{"compound": "potassium zirconium fluoride K2ZrF6", "space_group": "P-62m, #189", "method": "HSE06", "theoretical lowest direct band-gap energy E_dir [eV]": 9.071}
{"compound": "WO3", "space_group": "Pbcn", "system": "at 4 GPa", "observed": "WO3 (P21/c) at ambient pressure: smallest direct gap = 3.5 eV (direct optical gap, photoelectrochemical)", "method": "HSE06", "theoretical lowest direct band-gap energy E_dir [eV]": 2.931}
{"compound": "Pb4Sn2Se5Te", "space_group": "P3m1, #156", "method": "vdW-DF3-opt2", "remark": "doubtful: the gap is so narrow that the bands may be crossed or inverted", "theoretical lowest direct band-gap energy E_dir [eV]": 0.057}
{"compound": "Cd3Be5S4Se4", "space_group": "P3m1", "method": "HSE06", "theoretical lowest direct band-gap energy E_dir [eV]": 1.717}
{"compound": "Li4Ba2SrCaP4", "space_group": "C2/m, #12", "method": "HSE06", "theoretical lowest direct band-gap energy E_dir [eV]": 1.686}
{"compound": "C3H5AuClN", "space_group": "P21/m, #11", "system": "at 8 GPa", "method": "r²SCAN+rVV10", "theoretical lowest direct band-gap energy E_dir [eV]": 3.285}
{"compound": "InSiS3", "space_group": "P-31m, #162", "system": "+1% uniaxial strain along [1-100]", "method": "HSE06+D3", "theoretical lowest direct band-gap energy E_dir [eV]": 2.965, "strain energy per atom [meV/atom]": 0.705, "applied uniaxial stress (σ > 0 for tension) [GPa]": 1.078}
{"compound": "CsBrCl2", "space_group": "P63/mmc", "system": "+2% biaxial strain in the (0001) plane", "method": "HSE06", "theoretical lowest direct band-gap energy E_dir [eV]": 4.026}
{"compound": "ordered SnS1.5Se0.5", "space_group": "P-1, #2", "system": "-1.2% biaxial strain in the (001) plane", "method": "PBEsol0", "theoretical lowest direct band-gap energy E_dir [eV]": 2.192}
{"compound": "CO2", "space_group": "P42/mnm, #136", "system": "at 0.5 GPa", "method": "GLLB-SC", "theoretical lowest direct band-gap energy E_dir [eV]": 11.54}
{"compound": "chalcopyrite CdSiAs2", "observed": "band gap = 1.55 eV (chalcopyrite, at Γ)", "method": "sX-LDA", "theoretical lowest direct band-gap energy E_dir [eV]": 1.130}
{"compound": "ZnAl3AsTe4", "space_group": "P1, #1", "method": "r²SCANh", "theoretical lowest direct band-gap energy E_dir [eV]": 2.675}
{"compound": "Hf2N2Se", "space_group": "P-3m1", "method": "HSE12", "theoretical lowest direct band-gap energy E_dir [eV]": 3.128, "median photon energy of the optical transitions [eV]": 6.950}
{"compound": "ordered Bi2Se1.5Te1.5", "space_group": "R3m, #160", "system": "on the lattice of Bi4S3Te3", "method": "r²SCAN+D4", "theoretical lowest direct band-gap energy E_dir [eV]": 0.364}
{"compound": "titanium sulfide TiS3", "space_group": "P21/m, #11", "observed": "band gap = 1.3 eV", "method": "r²SCAN50", "theoretical lowest direct band-gap energy E_dir [eV]": 3.555}
{"compound": "YAl2BN4", "space_group": "P2/m, #10", "method": "HSE06", "theoretical lowest direct band-gap energy E_dir [eV]": 2.090}
{"compound": "CdZn3S3Se", "space_group": "Pmm2", "method": "TASK", "theoretical lowest direct band-gap energy E_dir [eV]": 3.026}
{"compound": "zinc sulfide ZnS", "space_group": "P3m1, #156", "system": "+1% biaxial strain in the (10-10) plane", "observed": "unstrained ZnS (F-43m): band gap = 3.7 eV (295 K, optical transmission)", "method": "HSE06", "theoretical lowest direct band-gap energy E_dir [eV]": 3.293}
{"compound": "barium nickel oxide BaNiO3", "space_group": "P63mc, #186", "method": "PBEsol", "theoretical lowest direct band-gap energy E_dir [eV]": 1.147}
{"compound": "Ba2Sr2SnGeS8", "space_group": "Pm", "method": "HSE06", "theoretical lowest direct band-gap energy E_dir [eV]": 3.538}
{"compound": "Li-Ti-Rh-Pb compound LiTiRhPb", "space_group": "F-43m, #216", "system": "on the lattice of LiZrRhPb", "method": "optB88-vdW", "theoretical lowest direct band-gap energy E_dir [eV]": 1.194}
{"compound": "ordered SnSe0.5Te0.5", "system": "two-dimensional structure, +1% biaxial strain in its plane", "method": "vdW-DF3-opt2", "theoretical lowest direct band-gap energy E_dir [eV]": 0.995}
{"compound": "CH8AsN3O4", "space_group": "P21/c, #14", "system": "at 2 GPa", "method": "DSH", "theoretical lowest direct band-gap energy E_dir [eV]": 8.118}
{"compound": "C", "space_group": "C2/m, #12", "system": "+1% uniaxial strain along [100]", "observed": "unstrained C (diamond, Fd-3m): smallest direct gap = 7.3 eV", "method": "LDA", "theoretical lowest direct band-gap energy E_dir [eV]": 4.779}
{"compound": "indium gallium aluminum arsenide InGa2AlAs4", "space_group": "Pm, #6", "system": "+1.5% uniaxial strain along [100]", "method": "PBE0@PBE", "theoretical lowest direct band-gap energy E_dir [eV]": 1.486}
{"compound": "calcium lanthanum lead oxide CaLa2PbO6", "space_group": "R-3, #148", "system": "on the lattice of CaLa2GeO6", "method": "HSE06", "theoretical lowest direct band-gap energy E_dir [eV]": 5.922}
{"compound": "Cs2HfBr5I", "space_group": "I4mm, #107", "system": "-1% biaxial strain in the (110) plane", "method": "sX-LDA", "theoretical lowest direct band-gap energy E_dir [eV]": 3.284}
{"compound": "delafossite CuInO2", "method": "PBEsol", "theoretical lowest direct band-gap energy E_dir [eV]": 0.699}
{"compound": "K2SiAsP", "space_group": "Ima2, #46", "method": "LDA", "theoretical lowest direct band-gap energy E_dir [eV]": 1.520}
{"compound": "CBrAs", "space_group": "R3m", "system": "-0.5% biaxial strain in the (0001) plane", "method": "HSE06+D3", "theoretical lowest direct band-gap energy E_dir [eV]": 4.110, "harmonic average of the effective mass of holes over crystal directions [m_0]": 1.309}
{"compound": "GeSnO3", "space_group": "Pm-3m, #221", "method": "HSEsol", "theoretical lowest direct band-gap energy E_dir [eV]": 3.469, "median photon energy of the optical transitions [eV]": 5.671}
{"compound": "Au2SiSe2S", "space_group": "Cmc21", "method": "RS-DDH", "theoretical lowest direct band-gap energy E_dir [eV]": 2.363}